First-principles data

PbAs₂O₆ (No. 162) / MACE-MPA-0 (machine-learned potential) / bulk modulus 104 GPa
ferroelectric lithium tantalate (No. 161), neutral Li vacancy, 40 atoms per supercell / GGA-PBE / cell spin magnetic moment 1 Bohr magnetons / maximum local spin moment 0.115 Bohr magnetons
indium phosphide(110), 16.9 Å thick film / GGA-PBEsol / ionization potential 5.2 eV [measured: ionisation energy = 5.85 eV ((110) face, photoemission)]
HfTaSi₂ (No. 166) / MACE-MPA-0 (machine-learned potential) / mean atomic volume 18 Å^3/atom
FeB-type titanium monosilicide(100), 13.1 Å thick film / GGA-PBE / mean nearest-neighbour (NN) spacing 2.468 Å / slab thickness d between the centres of the outermost atoms 11.42 Å / smallest interatomic separation 2.380 Å
ordered LiAl₀.₇₅Ga₀.₂₅O₂ (No. 1) / r2SCAN meta-GGA / average electron effective mass 0.48 m_e
ordered In₀.₈Al₀.₂P₀.₈As₀.₂ (No. 8) / r2SCAN meta-GGA / hole effective mass (harmonic mean over directions) 0.205 m_e
MoReS₄ (No. 12), 2D slab, 2 layers thick / r2SCAN+D3(BJ) / work function Φ 4.5 eV